First-principles data

Formula, Symmetry, Functional, V/N [Å³ per atom], experiment
KMnFeS3, "C2221, No. 20", r2SCAN meta-GGA, 23.9, -
stannite Cu2ZnSiTe4, "I-42m, No. 121", r2SCAN meta-GGA, 26.6, -
Ba2SeI2, R-3m, r2SCAN meta-GGA, 46.4, -
MgPd2In, "Fm-3m, No. 225", r2SCAN meta-GGA, 16.6, -
Ti2TaO6Br, "Cmcm, No. 63", r2SCAN+rVV10, 13.7, -
RbCaAlF6, "F-43m, No. 216", r2SCAN+rVV10, 14.9, -
V3AlC, "Pm-3m, No. 221", r2SCAN meta-GGA, 12.8, -
TlB3O5, P212121, r2SCAN+rVV10, 11.8, volume 12.18 Å³/atom (diffraction)
LiMgBO3, C2/c, PBE0, 9.4, -
Ni3Ga4Ge3, "Im-3m, No. 229", r2SCAN meta-GGA, 14.9, -
Eu2AlF7, C2/m, DFT (PBE), 16.3, -
CsNa2Bi, "Pmmn, No. 59", r2SCAN+rVV10, 39.8, -
PbMnO3, "P1, No. 1", r2SCAN+rVV10, 14.5, -
ZrBr, "C2/m, No. 12", DFT (PBE), 25.4, ZrBr (R-3m): volume 24.86 Å³/atom (diffraction)
HgSc2O4, "Fd-3m, No. 227", DFT (PBE), 13.7, -
BaGaCl5, "P4/nbm, No. 125", DFT (PBE), 32.7, -